{"compound": "hexagonal tungsten monocarbide", "method": "r²SCAN", "unit cell dimension a [Å]": 2.912, "cell length c [Å]": 2.837, "mass density [g/cm³]": 15.61, "mean NN distance [Å]": 2.200, "min. W–1NN distance [Å]": 2.200, "longest W–X distance (X = first-shell neighbor) [Å]": 2.200, "experiment": "a = 2.907, c = 2.836 Å (WC type), density 15.7 g/cm³ (α, hexagonal, 293 K)"}
{"compound": "Co2Pd3Ni3Ge8", "space_group": "Pm, monoclinic", "system": "(100) biaxial strain, ε = -0.8%", "method": "SevenNet-0 (machine-learned potential)", "V/N [Å^3/atom]": 14.5}
{"compound": "B4NAs3", "space_group": "Pmm2, orthorhombic", "method": "GGA-PBE", "unit cell dimension a [Å]": 3.231, "lattice parameter b [Å]": 6.471, "cell length c [Å]": 4.506, "mass density [g/cm³]": 4.971, "mean NN distance [Å]": 1.838}
{"compound": "ordered Mg0.75Zn0.25S", "space_group": "Pm-3m, cubic", "method": "RPBE", "V/N [Å^3/atom]": 18.0}
{"compound": "InGaNSb", "space_group": "Pmc2_1, orthorhombic", "system": "ε_[001] = -1%, uniaxial", "method": "r²SCAN", "longest Sb–X distance (X = first-shell neighbor) [Å]": 2.881, "⟨ε_⊥⟩ [%]": 0.327}
{"compound": "ordered In0.75Ga0.25Sb0.25As0.75", "space_group": "Pmm2, orthorhombic", "system": "(001) biaxial strain, ε = +2%", "method": "GGA-PBEsol", "strain energy E_s [meV atom⁻¹]": 4.972, "mean in-plane stress (negative in compression) [GPa]": 1.356}
{"compound": "YLuSi2O7", "space_group": "C2/m, monoclinic", "system": "(100) biaxial strain, ε = -1.5%", "method": "r²SCAN", "longest Y–X distance (X = first-shell neighbor) [Å]": 2.310, "strain perpendicular to the (100) plane [%]": 1.673}
{"compound": "NbSi4C3Ge2", "space_group": "P3m1, trigonal", "system": "under 6 GPa", "method": "GFN1-xTB (tight binding)", "electronic density of states near the Fermi level (within about 0.2 eV) [states/eV per atom]": 0.489}
{"compound": "MnHgSe2", "space_group": "Cm", "system": "+3% uniaxial strain along [001]", "method": "SevenNet-0+D3(BJ) (machine-learned potential)", "V/N [Å^3/atom]": 27.2}
{"compound": "Sr2AlMnO5F", "space_group": "Pmmm, orthorhombic", "method": "GGA-PBE", "remark": "not the ground state", "net magnetic moment μ [μB/atom]": 0.30}
{"compound": "In3AlO6", "space_group": "R3", "method": "GGA-PBEsol", "unit cell dimension a [Å]": 5.325, "cell length c [Å]": 14.04, "mass density [g/cm³]": 6.755, "mean NN distance [Å]": 1.994}
{"compound": "Al7PAs6", "space_group": "R3m, rhombohedral", "system": "ε_[0001] = +2.4%, uniaxial", "method": "PET-OMat-S (machine-learned potential)", "V/N [Å^3/atom]": 23.5}
{"compound": "Pt2Ni3Ge2Si3", "space_group": "P3m1, trigonal", "method": "WC", "remark": "doubtful: it includes the strain energy of another functional's geometry", "heat of formation [eV atom⁻¹]": -0.12}
{"compound": "Sc2PCl2Br", "space_group": "P2/m", "method": "PBE+D3(BJ)", "lowest zone-center optical phonon frequency (negative if imaginary) [cm⁻¹]": -54.81}
{"compound": "TiSnS4", "space_group": "P3m1, trigonal", "method": "LDA", "remark": "doubtful: the gap is so narrow that the bands may be inverted", "hole effective mass (harmonic mean over directions) [m_e]": 0.700}
{"compound": "TlYS2", "space_group": "R-3m, rhombohedral", "method": "GLLB-SC", "calculated minimum vertical band gap [eV]": 3.926}
{"compound": "carbon", "space_group": "R-3m, rhombohedral", "method": "PBE+rVV10L", "V/N [Å^3/atom]": 9.4, "experiment": "C (Fd-3m): volume 5.67 Å³/atom (313 K, diffraction)"}
{"compound": "Cd5HgSe3Te3", "space_group": "Cm, monoclinic", "system": "ε_[100] = +0.5%, uniaxial", "method": "Stillinger-Weber (force field)", "V/N [Å^3/atom]": 30.9}
{"compound": "K2CuSb", "space_group": "Cmcm, orthorhombic", "system": "(001) biaxial strain, ε = -2%", "method": "r²SCAN", "hole effective mass (harmonic mean over directions) [m_e]": 1.339, "strain energy E_s [meV atom⁻¹]": 3.290, "mean in-plane stress (negative in compression) [GPa]": -0.766}
{"compound": "carborundum", "space_group": "P6_3/mmc, hexagonal", "method": "GGA-PBE", "electronic density of states near the Fermi level (within about 0.2 eV) [states/eV per atom]": 0.115, "energy difference ΔE with respect to the P3m1 phase [meV atom⁻¹]": 327.4}
{"compound": "cadmium thioindate", "space_group": "Fd-3m, cubic", "method": "r²SCAN", "calculated minimum vertical band gap [eV]": 1.985, "experiment": "smallest direct gap 2.62 eV (300 K, absorption)"}
{"compound": "NaCuI2", "space_group": "P4/mmm, tetragonal", "method": "GGA-PBE", "bulk elastic modulus [GPa]": 26}
{"compound": "NbTa2", "space_group": "P-3m1, trigonal", "method": "PET-OMat-S (machine-learned potential)", "remark": "without LO-TO splitting", "maximum zone-center phonon frequency (no LO-TO splitting) [cm⁻¹]": 162}
{"compound": "Hg2ZnS2Se", "space_group": "I-4m2, tetragonal", "method": "GGA-PBEsol", "bulk elastic modulus [GPa]": 62}
{"compound": "CsCl-type LaHg", "space_group": "Pm-3m", "method": "GGA-PBE", "V/N [Å^3/atom]": 30.2, "experiment": "volume 28.85 Å³/atom (diffraction)"}
{"compound": "PdNi3Si4", "space_group": "Pm, monoclinic", "system": "(001) biaxial strain, ε = +3%", "method": "PET-OMat-S (machine-learned potential)", "strain energy E_s [meV atom⁻¹]": 14.63, "mean in-plane stress (negative in compression) [GPa]": 5.797}
{"compound": "CoNiGeSi", "space_group": "P2_1/m, monoclinic", "method": "GGA-PBE", "heat of formation [eV atom⁻¹]": -0.40}
{"compound": "calcium metatantalate", "space_group": "P4_2/mnm, tetragonal", "method": "PW91+U", "hole effective mass (harmonic mean over directions) [m_e]": 2.658}
{"compound": "Tl2BiAsSnS6", "space_group": "P3, trigonal", "method": "LDA", "heat of formation [eV atom⁻¹]": -0.38}
{"compound": "FeB", "space_group": "Pnma", "method": "GGA-PBE", "net magnetic moment μ [μB/atom]": 0.60, "experiment": "saturation moment per atom 0.55 μB (beta-FeB type, 4 K, magnetometry)"}
{"compound": "ScAuGa", "space_group": "P6_3mc, hexagonal", "system": "(0001) biaxial strain, ε = +1.6%", "method": "PET-MAD-S 1.6 (machine-learned potential)", "V/N [Å^3/atom]": 18.6}
{"compound": "KYSn2O6", "space_group": "I-42m, tetragonal", "method": "HSE06@PBE", "calculated energy band gap [eV]": 3.49}